According to GGA-PBEsol, the BaMg2Bi2 (101) surface in I4/mmm (thickness t = 17.6 Å) has an ionisation energy of 4.20 eV.
According to HSE12s, palladium on the ruthenium site in Ta2RuCo5 in Cmmm (1 out of 4) has a density of electronic states g(E) within roughly 0.4 eV on either side of the Fermi level of 0.265 states/eV per atom.
At the GGA-PBEsol level, cadmium on the zinc site in ordered Mg0.5Hg0.25Zn0.25Te in P-4m2 (1 out of 4) shows an energy of substitution of -0.08 eV.
At the r2SCAN meta-GGA level, Sn6InGe23C6 in Cm shows a density of electronic states g(E) within roughly 0.4 eV on either side of the Fermi level of 0.112 states/eV per atom.
At the PET-MAD-S 1.6 (machine-learned potential) level, Sc6Sn2N in Fm-3m shows a formation enthalpy of -0.91 eV per atom.
At the HSE06 hybrid DFT level, a neutral vacancy on the nitrogen sublattice (next to 1 In, 3 Sc and 2 Y) in ordered YSc1.5In1.5N4 in Cmm2 (32-site supercell) shows a calculated largest spacing between adjacent energy levels near the Fermi level of 1.610 eV and a calculated energy of the lowest unoccupied state relative to the highest occupied state of 0.000 eV.
According to HSE06 hybrid DFT, La2Ir2RhHg in C2/m has a formation enthalpy of -0.60 eV per atom.
At the HSE06 hybrid DFT level, the CaLaInGa (110) surface in F-43m (thickness t = 8.0 Å) (remark: doubtful: it includes the strain energy of another functional's geometry) shows a surface formation energy of 0.72 J m-2.
According to GGA-PBEsol, a neutral vacancy on the cobalt sublattice (6-fold site) in Hf2Co3Si4 in P21/c (36-site supercell) has an average outward relaxation of the first-neighbor shell around the defect of -0.038 Å and a greatest distance moved by any host atom of 0.122 Å.
According to HSE06 hybrid DFT, perovskite BiInO3 in Pna21 has a lattice constant a of 5.939 Å, a length of lattice vector b of 5.609 Å, a c-axis length of 8.511 Å, a density of 8.711 g/cm3, an avg. NN distance r_NN of 2.143 Å and a minimum atomic pair distance r_min of 2.135 Å. Measurements on BiInO3 (Pna21) find a = 5.955, b = 5.602, c = 8.386 Å (diffraction, on the paper's own axes).
At the HSE12s level, the YMn2PN (100) surface in Cmcm (thickness t = 3.6 Å) shows a net magnetization of 1.86 μB/atom.
According to GGA-PBEsol, FeCo2Si2 in Pmma has a net magnetization of 0.44 μB/atom.
According to r2SCAN meta-GGA, Hf5MoSi4 in P4/m has a lattice constant a of 6.826 Å, a c-axis length of 3.690 Å, a density of 10.63 g/cm3, an avg. NN distance r_NN of 2.575 Å and an average distance from Hf to its 4 nearest neighbors of 2.708 Å.
According to HISS, the VAlO3 (100) surface in P21/m (thickness t = 4.9 Å) (remark: not the ground state) has a largest single-site spin moment (m_max) of 1.489 μ_B.
At the AM05 level, niobium on the tantalum site (site 3 of 3) in Ta6VC7 in R-3m (Nb doping level: 16.7%) shows a density of electronic states g(E) within roughly 0.4 eV on either side of the Fermi level of 0.366 states/eV per atom.
According to r2SCAN meta-GGA, potassium on the barium site in BaGd2PdO5 in P4/mbm (1 out of 4) has a total spin moment m_s of the cell of 55 μ_B and a largest single-site spin moment (m_max) of 6.907 μ_B.
At the r2SCAN meta-GGA level, a neutral vacancy on the rubidium sublattice in ordered RbMg0.5Zn0.5F3 in P4/mmm (30-site supercell) shows an average outward relaxation of the first-neighbor shell around the defect of 0.045 Å and a greatest distance moved by any host atom of 0.067 Å.
At the MGGAC level, a neutral vacancy on the palladium sublattice (site 2 of 5) in Pd12Zn3Bi in P4/mmm (32-site supercell) shows a density of electronic states g(E) within roughly 0.4 eV on either side of the Fermi level of 0.724 states/eV per atom.
According to PET-OMAD-S (machine-learned potential), ordered TiRhAs0.75P0.25 in P-43m has a S-wave velocity of the polycrystalline material of 2.814 km/s and a θ_D from elastic constants of 371.7 K.
According to HSE06 hybrid DFT, a neutral C interstitial in Nb2MoSi2 in P4/mbm (30-atom cell) has a density of electronic states g(E) within roughly 0.4 eV on either side of the Fermi level of 0.514 states/eV per atom.
According to GGA-PBEsol, Ba4SrTa4O15 in P-3m1 has a m_e* of 0.86 m_0.
According to HSE06 hybrid DFT, Cs2Pb2STe2 in C2/m has a calculated largest spacing between adjacent energy levels near the Fermi level of 1.338 eV and a calculated energy of the lowest unoccupied state relative to the highest occupied state of 1.338 eV.
According to DFT-LDA, Ni6In2C in Fm-3m has a density of electronic states g(E) within roughly 0.4 eV on either side of the Fermi level of 0.530 states/eV per atom.
At the MS0 level, Zr2Pt2TeS2Se5 in Pm shows a calculated bandgap energy of 0.00 eV.